DFT results

r²SCAN+U run on FeLi3Ni5O9 in Imm2 finished: formation energy = -1.5 eV per atom
r²SCAN+D4 run on Zn2SCl2 in I-4m2 finished: formation energy = -1.2 eV per atom
r²SCAN run on SrIr3Al2 in P6/mmm finished: formation energy = -0.7 eV per atom
r²SCAN run on BaCaSi in P4/nmm finished: formation energy = -0.5 eV per atom
rev-vdW-DF2 run on AuCl2I in C2/m finished: formation energy = -0.3 eV per atom
r²SCAN run on Cu2LiS4V in Fmm2 finished: formation energy = -0.9 eV per atom
r²SCAN+rVV10 run on AuBrTe2 in Cmcm finished: formation energy = -0.2 eV per atom
r²SCAN+rVV10 run on β-KTe in P63/mmc finished: formation energy = -1.0 eV per atom
r²SCAN+rVV10 run on AlCdSbTe in Cc finished: formation energy = -0.3 eV per atom
r²SCAN+rVV10 run on NaPb2NdS4 in P4/mmm finished: formation energy = -1.3 eV per atom
r²SCAN run on Ir3Li in Imm2 finished: formation energy = -0.2 eV per atom
rev-vdW-DF2 run on Bi2GeTe4 in R-3m finished: formation energy = -0.2 eV per atom; vs experiment: formation enthalpy -114 kJ/mol, or -0.169 eV/atom
r²SCAN run on Li3Pt in P63/mmc finished: formation energy = -0.4 eV per atom
r²SCAN run on AsPt in P63/mmc finished: formation energy = -0.3 eV per atom
r²SCAN run on Mg3Sb2 in P-3m1 finished: formation energy = -0.5 eV per atom; vs experiment: formation enthalpy -240 kJ/mol (298 K, thermochemical tables)
r²SCAN+D4 run on CdCl2F4Hg2 in P-3m1 finished: formation energy = -1.6 eV per atom
r²SCAN+rVV10 run on NaCuSe in P63/mmc finished: formation energy = -0.7 eV per atom
r²SCAN+rVV10 run on KTe3 in Pmmn finished: formation energy = -0.4 eV per atom
GGA-PBEsol run on RhCuBe2 in Fm-3m finished: formation energy = -0.4 eV per atom
r²SCAN+rVV10 run on GeO3Sn in R-3 finished: formation energy = -1.7 eV per atom
r²SCAN+D4 run on Mo2Se6W in P3m1 finished: formation energy = -0.7 eV per atom
r²SCAN run on Lu2BN2 in Cmcm finished: formation energy = -1.7 eV per atom
r²SCAN run on Ru3Si2Y in P6/mmm finished: formation energy = -0.7 eV per atom
r²SCAN+D4 run on Br4TeW in I4 finished: formation energy = -0.4 eV per atom
vdW-DF-cx run on Ag2BrCl in Amm2 finished: formation energy = -0.4 eV per atom
r²SCAN+rVV10 run on Br2CsF in P4/mmm finished: formation energy = -1.5 eV per atom
r²SCAN+rVV10 run on GeMgO3 ilmenite finished: formation energy = -2.4 eV per atom; vs experiment: GeMgO3 (phase not stated): formation enthalpy -1208.3 kJ/mol (298 K)
r²SCAN run on BaPd2Sb2 in P4/nmm finished: formation energy = -0.9 eV per atom
r²SCAN+rVV10 run on CaGa2O2Se2 in P-3m1 finished: formation energy = -1.8 eV per atom
r²SCAN run on PaRe2 in Fd-3m finished: formation energy = -0.1 eV per atom
r²SCAN+rVV10 run on MgSbScTe in P3m1 finished: formation energy = -1.0 eV per atom
r²SCAN+rVV10 run on CsLiThSe3 in Cmcm finished: formation energy = -1.8 eV per atom